First-principles data

Task: estimate the r2SCAN+rVV10 result for Ba$_5$O$_4$ in I4/m, no. 87.
Answer: colour CIELAB (L*) 43, colour CIELAB (a*) 16, colour CIELAB (b*) 1 and colour CIELAB (C*) 16

Task: estimate the r²SCAN result for MnNiRuAl in F$\bar{4}$3m, no. 216.
Answer: plasma frequency 1.90 eV, rms Fermi velocity 3.06 ×10⁵ m/s, resistivity times mean free path 51.4 ×10⁻¹⁶ Ω m² and spin polarisation of current -9 %

Q: What does r²SCAN give for Ca$_3$La$_2$Ir$_3$O$_{14}$ in C2/m, no. 12?
A: The field gradient Vzz (La) is -24.0 ×10²¹ V/m², the field gradient's asymmetry (La) is 0.66, the quadrupole coupling size (La) is 119 MHz and the highest NQR line (La) is 24.4 MHz.

Q: What does r2SCAN+rVV10 give for Ba$_2$SbAs$_2$ in P4/mbm, no. 127?
A: The reflectance (450 nm) is 43 %, the reflectance (550 nm) is 44 %, the reflectance (633 nm) is 40 % and the reflectance (650 nm) is 40 %.

Q: What does HSE give for K$_2$LiZnBr$_5$ in Cmc2$_1$, no. 36?
A: The calculated least direct gap is 4.18 eV and the calculated band gap with spin-orbit coupling is 4.11 eV.

Q: What does r2SCAN+rVV10 give for Rb$_3$La$_2$NpSe$_6$ in C2/m, no. 12?
A: The electrons per atom (filled shells, Rb 4p) is 6.0, the band centre from the valence band top (filled shells, Rb 4p) is -11.30 eV, the electrons per atom (filled shells, La 5d) is 1.7, the electrons per atom (filled shells, La 4f) is 0.2, the band centre from the valence band top (filled shells, La 4f) is -1.78 eV and the electrons per atom (filled shells, Np 6d) is 1.9.

Q: What does r²SCAN give for ScAg3Zn2 in P63/mmc?
A: The permittivity at 633 nm (ε1) is -9.9 and the permittivity at 633 nm (ε2) is 9.6.

Q: What does r2SCAN+U shifted to the HSE06 gap give for VO2 in P-1?
A: The refractive index at long wavelengths is 2.45, the electronic permittivity is 6.01, the refractive index at 589 nm is 2.75, the birefringence at long wavelengths is 0.392, the birefringence at 589 nm is 0.600 and the onset of direct absorption at 1 per μm is 2.35 eV.
Measurements on VO2 (P21/c) find a refractive index of 2.76 (at 3400 nm) and an electronic permittivity of 12 (295 K, infrared micro-transmission).